Calculated properties

formula  space group  system  functional  remark  result  experiment
LaCN2Cl  P21/m  biaxially strained by +4.5% in the (001) plane  GGA-PBEsol  -  atomic volume 16 Å³ per atom  unstrained LaCN2Cl (P21/m): volume 15.92 Å³/atom (diffraction)
rock-salt AgCl  Fm-3m  +1.6% uniaxial strain along [001]  MACE-MPA-0 (machine-learned potential)  -  atomic volume 22 Å³ per atom  unstrained AgCl (Fm-3m): volume 21.33 Å³/atom (diffraction)
ZrFe6Ga6  Immm  -  LDA  -  density of states N(E) averaged over approximately EF ± 0.4 eV 0.700 states/eV per atom; spin polarization P close to the Fermi level -25.75 %; maximum atom-resolved spin moment 1.616 Bohr magnetons  -
TaWVP3  Cm  -  PET-OMAD-S (machine-learned potential)  -  heat of formation -0.8 eV/atom  -
ZrAgZnC2  I-4m2  -1.6% biaxial strain in the (001) plane  GGA-PBE  -  wavenumber of the lowest-lying optical phonon at the Brillouin zone centre (negative if imaginary) 17.39 cm-1  -
PbSb2Te4  I-4m2  -  GGA-PBEsol  -  ρ 6.794 g/cm3; ⟨dNN⟩ 3.033 Å; cell parameter a 6.167 Å; c 12.35 Å; mean Pb-site bond distance (CN = 6) 3.115 Å  -
InAl2N3  P3m1  biaxially strained by -4.5% in the (0001) plane  GGA-PBE  doubtful  average high-frequency dielectric constant 5.797  -
Te8O  C2  -  GGA-PBEsol  -  mean O-site bond distance (CN = 2) 2.058 Å  -
silicon carbide  Amm2  -  GGA-PBEsol  -  maximum distance from C to its first-shell neighbors 1.891 Å  -
Rb2Cs2Se3S3  Cm  -  GGA-PBE  doubtful  directional harmonic mean hole mass ⟨1/mh*⟩⁻¹ 3.753 m0  -
Sc3BSn  Pm-3m  [111] axis strained uniaxially by +2%  LDA  without LO-TO splitting  highest phonon wavenumber at q = 0 (without LO–TO splitting) 478 cm-1  -
rubidium aluminate  Fd-3m  biaxially strained by +1.5% in the (110) plane  LDA  -  average electron effective mass 0.38 m0  -
Fe2GaN  P21  biaxially strained by +2% in the (010) plane  GGA-PBEsol  -  density of states N(E) averaged over approximately EF ± 0.2 eV 0.645 states/eV per atom; spin polarization P close to the Fermi level -55.02 %; maximum atom-resolved spin moment 1.686 Bohr magnetons; energy relative to the unstrained structure 6.628 meV atom⁻¹; average in-plane normal stress (+ tensile, − compressive) 4.941 GPa  -
W2S3Se  P-6m2  -  PBE+D3(BJ)  -  heat of formation -0.8 eV/atom  -
YInGeSiO7  P1  biaxially strained by +1% in the (001) plane  PET-OMat-S+D3(BJ) (machine-learned potential)  -  energy relative to the unstrained structure 1.565 meV atom⁻¹; average in-plane normal stress (+ tensile, − compressive) 1.873 GPa  -
Cs2Pb2Br3I3  Pmmm  at 0.5 GPa  HSE06@PBE  -  theoretical band gap Eg 1.5 eV  Cs2Pb2Br3I3 (alloy, Pnma): band gap 2.17 eV (film, 295 K, optical absorption)